Calculated properties

Cu3ZnGa2 (space group P4/mmm, #123)
functional: GGA-PBEsol
lowest zone-center optical phonon frequency (negative if imaginary): 83.42 cm^-1

LiZn2GaPb (space group I-4m2, #119)
functional: HSE06
remark: doubtful: the cell is unstable against strain in DFT
bulk modulus B0: 41 GPa

PdInNiSn2 (space group P3m1, #156)
functional: HSE06
remark: without LO-TO splitting
top zone-centre optical mode: 163 cm^-1

TaNb6In (space group Pm-3, #200)
functional: GGA-PBEsol
remark: without LO-TO splitting
top zone-centre optical mode: 260 cm^-1

FeO (space group Cmc2_1, #36), lattice fixed to that of MnO
functional: HSE06
remark: doubtful: it relaxed to a cell whose proportions differ from the given one's by over 8%
largest local magnetic moment (spin contribution): 3.470 μB
expt.: FeO (Fm-3m): ordered moment 4.03 μB (for Fe, for the composition Fe₀.₉₉O, at 8 K, by neutron diffraction, on a powder)

ceria (CeO2) (space group Fm-3m), -2.4% biaxial strain in the (001) plane
functional: r²SCAN
theoretical direct gap Eg,dir: 2.348 eV
expt.: unstrained CeO2 (cubic fluorite, Fm-3m): smallest direct gap 3.27 eV (powder, UV-vis absorption)

FeNi2Ag (space group R-3m, #166)
functional: EAM (force field)
mean atomic volume: 13.0 Å³ per atom

Ag2ScInS4 (space group I-4, #82)
functional: PBEsol0+SOC
theoretical bandgap energy: 3.17 eV

Mo2VSi3 (space group Amm2, #38)
functional: SevenNet-l3i5 (machine-learned potential)
enthalpy of formation: -0.40 eV per atom

cubic perovskite SrSiO3, at 15 GPa
functional: r²SCAN
length of lattice vector a: 3.588 Å
mass density: 5.885 g cm⁻³
average nearest-neighbor distance: 1.943 Å
minimum distance from Sr to its nearest neighbors: 2.537 Å
maximum first-shell Sr–neighbour separation r_max: 2.537 Å
ΔV/V0: -5.613 %
expt.: SrSiO3 (hexagonal SrSiO3) at ambient pressure: density 3.65 g/cm³ (single crystal)

ZrNb2ReS8 (space group P3m1, #156), biaxial ε∥ = +1.6%, (0001) plane
functional: rVV10
lowest zone-center optical phonon frequency (negative if imaginary): 14.20 cm^-1

Cu2HgSiSeS2Te (space group Cm, #8), -1.5% [100] uniaxial strain
functional: HSE06
theoretical direct gap Eg,dir: 1.255 eV
strain-induced change in total energy: 1.525 meV atom⁻¹
σ_uniaxial (tensile > 0): -1.436 GPa

InGa6P7 (space group Imm2, #44)
functional: LDA
mean atomic volume: 20.4 Å³ per atom

ordered PbSi1.5Ge0.5C2 (space group I-4m2, #119)
functional: HSE06
mean atomic volume: 15.0 Å³ per atom

chalcopyrite ZnSnAs2 (space group I-42d, #122)
functional: r²SCAN
mass density: 5.482 g cm⁻³
average nearest-neighbor distance: 2.505 Å
length of lattice vector a: 5.864 Å
unit-cell edge length c: 11.77 Å
average distance from the As site to its 4 nearest neighbors: 2.544 Å
expt.: density 5.53 g/cm³ (298 K, pycnometry), a = 5.851, c = 11.704 Å (chalcopyrite, 298 K)

Zr4SeS (space group P-6m2)
functional: GGA-PBEsol
(ρλ)_c: 31.38 10⁻¹⁶ Ω m²
isotropic Poisson ratio (VRH): 0.285
longitudinal wave velocity of the polycrystalline aggregate: 5.619 km/s
speed of sound (shear waves, polycrystal): 3.081 km/s
elastic-constant Debye temperature TD: 374.1 K